Calculated properties

Nd2FeO4 (space group I4/mmm, No. 139) by DFT (PBE) => density 7.472 g/cm³, mean nearest-neighbor separation 2.117 Å, length of lattice vector a 3.767 Å, cell length c 12.79 Å, mean Fe-site bond distance (CN = 4) 1.884 Å
spinel CdCr2S4, ε_biax = +2.25% in the (001) plane by DFT (PBE) => largest atomic spin magnetic moment 2.730 μ_B, strain energy E_s 5.834 meV per atom, mean in-plane normal stress in the tension-positive convention 2.111 GPa; vs expt.: unstrained CdCr2S4 (normal cubic spinel, Fd-3m): ordered moment = 3 μB (single crystal, for Cr, 2 K, SQUID magnetometry)
Ge4Si5C5 (space group Cm), -2.4% uniaxial strain along [100] by PET-OMat-S (machine-learned potential) => strain energy E_s 3.540 meV per atom, uniaxial normal stress (compression negative) -3.495 GPa
Ga2BAl3N6 (space group P31m, No. 157), ε_biax = +2% in the (0001) plane by DFT (PBEsol) => length of lattice vector a 5.382 Å, cell length c 4.849 Å, density 4.303 g/cm³, mean nearest-neighbor separation 1.787 Å, smallest first-neighbour distance of gallium 1.954 Å, d_max from Ga to its first coordination shell 2.008 Å